Calculations on PtCuGaCd in F-43m with vdW-DF2 (remark: doubtful: it includes the strain energy of another functional's geometry) yield a formation energy of 0.03 eV per atom. Calculations on C₁₈H₁₂AgS₁₂ in P1̄ with N12 yield a density of states within about 0.4 eV of the Fermi level of 0.142 states/eV per atom. Calculations on Sn₂O₃H₂ in R3̄ with GW (G0W0 from PBEsol) yield a theoretical smallest direct gap of 4.008 eV and a median energy of the optical transitions of 10.39 eV. Calculations on hcp Co (-2.4% [11̄00] uniaxial strain) with PBEsol+SOC yield a density of states within about 0.2 eV of the Fermi level of 0.863 states/eV per atom, a largest spin moment on one atom of 1.552 μB and a largest orbital moment on one atom, in size of 0.066 μB. As measured, unstrained Co (P63/mmc) has an ordered moment of 1.71 μB (powder, for Co).